crystal  symmetry  system  expt.  theory  remark  calculated minimum vertical band gap [eV]
BeMgSe4Zn2  R3m  -  -  r2SCAN0  -  3.925
Rb3CrO3F3  R3  on the lattice of Rb3MoO3F3  -  HISS  -  4.929
InScAl2Sb4  I-4  on the lattice of InGaAl2Sb4  -  HISS  -  2.054
SSeSi  C2/m  -  -  r2SCAN+D3(BJ)  -  2.908
AuO2Sc  R-3m  -  -  vdW-DF-cx  -  1.893
Ga2SrTe4  Cccm  -  Ga2SrTe4 (I4/mcm): band gap 0.93 eV (powder, 295 K, diffuse reflectance)  r2SCAN+SOC  -  0.830
Pt2S5SeZr  P3m1  on the lattice of TiPt2S5Se  -  HISS  -  2.050
BiCsNa2  Pmmn  -  -  HSE12s  -  0.461
lutetium oxysulfide  P63/mmc  on the lattice of Sc2O2S  Lu2O2S (P-3m1): optical gap 4.48 eV (at an unstated temperature, by diffuse reflectance, on a powder)  sX-LDA  -  3.915
FPtSr  R-3m  -  -  DFT-HSE06  -  1.527
hexagonal Li3P  P63/mmc  -  -  GW (G0W0 from PBEsol)  -  2.948
hafnium disulfide  R-3m  -1% uniaxial strain along [0001]  -  r2SCAN+D3(BJ)  -  2.293
hafnium silicate  P21/m  -  -  DD-r2SCANH  -  8.121
KLiPdCl6  P312  -0.8% biaxial strain in the (11-20) plane  -  DD-RSH-CAM  -  4.307
Cu2GaInTe4  I-42m  -  Cu2GaInTe4 (alloy, I-42d): band gap 1.27 eV (film, optical absorption)  LMBJ  -  0.548
GeSi  P3m1  at 6 GPa  -  B3LYP  -  1.982
Cd4SSeTe2  R3m  -  -  DFT-HSE06  -  0.906
CsO3RbSn2  R-3m  at 6 GPa  -  DD-r2SCANH  -  1.785
O6PdV2  P-1  on the lattice of CuV2O6  -  DFT-HSE06  -  2.266
cadmium sulphide  R3m  -  CdS (hexagonal, P63mc): band gap 2.42 eV  DD-RSH-CAM  -  2.700
GeMgO8P2  C2/m  -  -  DFT-r2SCAN  -  4.433
AgCaCsH4  I4mm  -  -  ωB97X  -  7.699
Rb2SbTe4Y  P2/m  on the lattice of K2YSbTe4  -  evGW0@r2SCAN  -  2.083
AlFS  P4/nmm  -  -  DFT-HSE06  doubtful: the gap is so narrow that the bands may be crossed or inverted  1.244
Cd2Se4TeZn3  Imm2  -  -  HSEsol+SOC  -  1.226
vacancy-ordered double perovskite cesium hafnium iodide  -  -  -  DFT-HSE06  -  3.183
Ag2Cl6PbSr  R-3  at 4.5 GPa  -  evGW0@r2SCAN  -  5.436
Mg3O8Si2Zn  R-3m  -  -  DFT-HSE06  -  5.741
AlAs2In2N  I-4m2  +1% biaxial strain in the (001) plane  -  Hartree-Fock  -  5.630
BBa2BrN2  R-3m  on the lattice of Ba2BN2Cl  -  DFT-HSE06  -  4.041
CsN4RbV2  F-43m  -  -  DFT (LDA)  -  0.567
Cd2HgSe3  Cmc21  -  -  DFT-HSE06  -  1.009